Computed values

RbAg3Te2 (C2/m)
functional: derived from r²SCAN and from the RPA on the volume (on r²SCAN's orbitals)
relative contraction on going to the RPA: 3.4 %

Ta5Ga3 (I4/mcm)
functional: r2SCAN
density: 13.95 g/cc
decomposition energy ΔE_d (compound minus competing phases): 13 meV atom⁻¹
cohesive energy: 6.32 eV/atom
total density of states (TDOS) at E_F: 0.54 per eV per atom

Sr2ZnInSn2 (P63/mmc)
functional: r2SCAN
compression modulus: 38 GPa

NdCoZn4 (P-6m2)
functional: r2SCAN
compression modulus: 92 GPa

Tl4V2O7 (P-3m1)
functional: DD-RSH-CAM with spin-orbit coupling
computed E_g^dir − E_g (DD-RSH-CAM): 0.02 eV

YNiAl2 (Cmcm)
functional: r2SCAN
density: 4.72 g/cc
decomposition energy ΔE_d (compound minus competing phases): -39 meV atom⁻¹
cohesive energy: 4.67 eV/atom
total density of states (TDOS) at E_F: 0.38 per eV per atom

LiCuIn2S4 (I-4)
functional: AFQMC on cohesion (with the RPA's size correction)
AFQMC cohesive energy: 3.72 eV/atom
proportion of the cohesion energy arising from correlation effects: 39.9 %

monoclinic Ba2BiTaO6, (111) face
functional: r2SCAN
E_vac − E_VBM: 5.62 eV

PbSnTe2 (P4/mmm), (001) face
functional: r²SCAN+rVV10
surface formation energy: 0.34 J m-2

VFe (Pm-3m)
functional: r2SCAN
compression modulus: 112 GPa
measured: bulk modulus = 176 GPa (ultrasonic pulse-echo)

Mn5Al (Cmmm), (010) surface
functional: r2SCAN
surface formation energy: 1.90 J m-2

CsNaSe (P4/nmm)
functional: r²SCAN+rVV10
magnetic moment: 0.00 μB per atom

Li2ZnGeS4 (I-42m)
functional: derived from AFQMC on cohesion (with the RPA's size correction)
cohesive energy gain due to electron correlation: 1.33 eV/atom

orthorhombic Mn2B (Fddd), (111) surface
functional: r2SCAN
E_vac − E_F: 4.11 eV

Bi6WO12 (R-3)
functional: r²SCAN+rVV10
density: 9.38 g/cc
decomposition energy ΔE_d (compound minus competing phases): 16 meV atom⁻¹
cohesive energy: 4.64 eV/atom

Mn2Ti3O8 (R-3m)
functional: HSE06
computed smallest direct gap: 2.97 eV
density: 4.15 g/cc
decomposition energy ΔE_d (compound minus competing phases): 105 meV atom⁻¹

Ta6AlSb (Pm-3), (111) face
functional: r2SCAN
E_vac − E_F: 3.86 eV

sulvanite copper niobium sulfide (P-43m)
functional: r2SCAN
shear elastic modulus: 28 GPa
Young's modulus E: 68 GPa

Sc3Co2Ga9 (Immm)
functional: r²SCAN+DMFT at 600 K with a fixed double counting
magnetic-ion contribution to the states at the poorer edge of the DMFT gap (0 if there is no gap or a wide band sets it): 0.00 %

Rb3AsS4 (I-43m), (100) surface
functional: r2SCAN
surface formation energy: 0.26 J m-2

HfVI6 (P-31m)
functional: r²SCAN+U
max. atomic moment: 2.62 μB
μ_0M: 0.00 T
energy change from FM to the most stable non-FM ordering: -16 meV per magnetic atom

ZrSeS (P3m1)
functional: r²SCAN+rVV10
compression modulus: 36 GPa

Li2O (Fm-3m)
functional: r2SCAN
ε_∞ (r2SCAN): 2.74
measured: electronic permittivity = 2.68 (infrared reflectivity)

Na3Fe(BO3)2 (P21/c)
functional: r²SCAN+U
compression modulus: 61 GPa

Bi2Sn2Te2S3 (P-3m1)
functional: r²SCAN+rVV10
density: 6.53 g/cc
decomposition energy ΔE_d (compound minus competing phases): 45 meV atom⁻¹
cohesive energy: 3.29 eV/atom

α-copper metavanadate
functional: r²SCAN+U+rVV10
max. atomic moment: 0.71 μB
μ_0M: 0.00 T
energy change from FM to the most stable non-FM ordering: -5.7 meV per magnetic atom
measured: ordered moment = 0.7 μB (triclinic, for Cu, 0 K, powder neutron diffraction with NMR extrapolation)

Ti3TeS5 (P3m1)
functional: r2SCAN
compression modulus: 29 GPa

Ti2VIn (Fm-3m)
functional: r2SCAN
max. atomic moment: 2.14 μB
μ_0M: 0.31 T
modulus of the electron spin polarization P(E_F): 19 %
energy change from FM to the most stable non-FM ordering: 148 meV per magnetic atom

Er5Ge3N (P63/mcm), (0001) face
functional: r²SCAN+rVV10
surface formation energy: 1.59 J m-2

Al3C (R-3m)
functional: r2SCAN
shear elastic modulus: 72 GPa
Young's modulus E: 180 GPa

SrMg2N2 (P-3m1)
functional: diffusion Monte Carlo on cohesion (with LDA's fixed nodes, against r²SCAN)
diffusion Monte Carlo correction to the cohesive energy: -0.12 eV/atom

Ti2Cu3 (P4/nmm), (110) face
functional: PBEsol
surface formation energy: 1.96 J m-2